compound	space group	functional	unit-cell edge length a [Å]	measured
ZrB12	Fm-3m	LAK	7.413	a = 7.402 Å (cubic UB12-type, single crystal, 293 K, single-crystal XRD)